DFT results

We ran GFN1-xTB (tight binding) on hexagonal TiO2 (No. 181) ((0001) in-plane biaxial strain of -1%) and found that its volume is 16.9 Å³/atom. In experiments on unstrained TiO2 (P42/mnm), the volume is 10.41 Å³/atom (diffraction). When BaSrPt10 (P6/mmm) is calculated with PBE, the volume is 19.4 Å³/atom. When monoclinic LaLuTa2O8 (No. 3) is calculated with mBJ (remark: doubtful), the effective mass of electrons is 5.44 m₀. We ran MACE-MPA-0 (machine-learned potential) on Hf2PtZn (P4mm) and found that its lowest zone-center optical phonon frequency (negative if imaginary) is 84.95 cm⁻¹. We ran HSE06@PBE on a sheet of ZrPtSe4 and found that its calculated band gap is 0.65 eV. When trigonal LuTiSeO6 (No. 149) (under 8 GPa) is calculated with PBE, the relative volume change is -4.825 %. We ran PBEsol on a sheet of FeS and found that its workfunction is 4.87 eV. We ran MACE-MPA-0 (machine-learned potential) on tetragonal LaIrGe3 (No. 107) (+2% biaxial strain in (001), no Poisson relaxation) and found that its strain energy per atom is 12.88 meV/atom and its mean in-plane stress σ∥ (positive = tensile) is 4.841 GPa. When WMoO6 (P4mm) is calculated with PBEsol, the a-axis lattice constant is 5.304 Å, the lattice parameter c is 3.963 Å, the density is 5.596 g/cm3, the mean nearest-neighbour (NN) spacing is 1.817 Å, the d_min(O–first shell) is 1.717 Å and the maximum first-shell bond length around oxygen is 1.900 Å. We ran PET-OMat-S (machine-learned potential) on rhombohedral ordered ZnSn0.5Ge0.5O3 (No. 146) ((0001) in-plane biaxial strain of -2.4%) and found that its strain energy per atom is 14.53 meV/atom and its mean in-plane stress σ∥ (positive = tensile) is -8.979 GPa. We ran PET-OMAD-S (machine-learned potential) on tetragonal Sr2TiRuO6 (No. 123) (+1.5% biaxial strain in (001), no Poisson relaxation) and found that its strain energy per atom is 6.614 meV/atom and its mean in-plane stress σ∥ (positive = tensile) is 5.783 GPa. We ran SevenNet-l3i5+D3(BJ) (machine-learned potential) on rhombohedral ordered AlP0.5As0.5 (No. 160) (-1.5% [11-20] uniaxial strain) and found that its volume is 21.2 Å³/atom. We ran PBE on hexagonal LaIr3Si2 (No. 191) ((0001) in-plane biaxial strain of -1%) and found that its strain energy per atom is 3.903 meV/atom and its mean in-plane stress σ∥ (positive = tensile) is -3.580 GPa. We ran PBEsol on cubic TiNbRu2 (No. 225) (under 15 GPa) (remark: without LO-TO splitting) and found that its highest-frequency Γ mode without LO–TO splitting is 239 cm⁻¹. When tetragonal Ba2MnReSb4 (No. 119) (+0.75% [110] uniaxial strain) is calculated with SevenNet-0 (machine-learned potential), the strain energy per atom is 0.281 meV/atom and the stress along the uniaxial loading direction (positive for tension) is 0.406 GPa. When B2 CoSi is calculated with PBE, the volume is 10.8 Å³/atom. When rhombohedral Zr2MnCoSe2 (No. 160) ((0001) in-plane biaxial strain of -2%) is calculated with MACE-MPA-0 (machine-learned potential), the strain energy per atom is 6.875 meV/atom and the mean in-plane stress σ∥ (positive = tensile) is -3.136 GPa. When BaSrHf2S6 (P-6m2) is calculated with vdW-DF (remark: doubtful: it includes the strain energy of another functional's geometry), the E_f is -2.03 eV per atom. When AuBiSe2 (P3m1) is calculated with PBEsol, the DOS within ~0.2 eV of EF is 0.253 states/eV per atom and the avg. Fermi velocity vF is 4.279 10⁵ m/s. When AlInGa2O6 (P-3m1) is calculated with PBEsol+D3, the effective mass of electrons is 0.24 m₀. We ran PBE+D3(BJ) on PbSiP2 (R3m) (at 2 GPa) (remark: doubtful: the k-mesh, or the interpolation on it, may be too coarse) and found that its a-axis lattice constant is 3.688 Å, its lattice parameter c is 24.56 Å, its density is 5.120 g/cm3, its mean nearest-neighbour (NN) spacing is 2.326 Å, its d_min(Pb–first shell) is 2.615 Å and its maximum first-shell bond length around lead is 2.615 Å. When orthorhombic Fe3Cu4In (No. 47) is calculated with r2SCAN, the net magnetic moment μ is 1.03 Bohr magnetons per atom. We ran PBEsol on Ba2YTaO6 (P4/mmm) (+1% uniaxial strain along [110]) (remark: doubtful) and found that its hole effective mass (harmonic mean over directions) is 0.696 m₀. We ran MACE-MPA-0 (machine-learned potential) on RuCo3 (Pm-3m) and found that its arithmetic mean of the Voigt and Reuss shear moduli is 112.2 GPa, its polycrystalline Young's modulus (Hill) is 285.2 GPa, its C11 is 315.9 GPa, its C12 is 152.8 GPa, its C44 is 139.1 GPa and its Hill-averaged Poisson ratio is 0.271. We ran PET-OMAD-S (machine-learned potential) on hexagonal MoPb2 (No. 180) and found that its volume is 21.7 Å³/atom. We ran PBEsol on TaNb3P4 (C2) (-1.5% uniaxial strain along [100], other dimensions held) and found that its strain energy per atom is 5.461 meV/atom and its stress along the uniaxial loading direction (positive for tension) is -7.369 GPa. When orthorhombic Cs2Pd2PtS4 (No. 69) is calculated with PBE, the effective mass of electrons is 1.39 m₀. When trigonal CaAl2Si2 (No. 164) is calculated with PBEsol, the volume is 20.7 Å³/atom. Measurements on it find a volume of 21.11 Å³/atom (diffraction). When tetragonal Li2La2Si3O10 (No. 139) is calculated with PBEsol, the volume is 10.3 Å³/atom. When monoclinic SiGe2N4 (No. 11) ((001) in-plane biaxial strain of +1.5%) is calculated with LDA, the volume is 11.5 Å³/atom. We ran PET-OMat-S+D3(BJ) (machine-learned potential) on trigonal K3CuCr2O8 (No. 164) and found that its lowest zone-center optical phonon frequency (negative if imaginary) is 64.58 cm⁻¹. When half-Heusler TaFeSb is calculated with PBE, the effective mass of electrons is 0.35 m₀.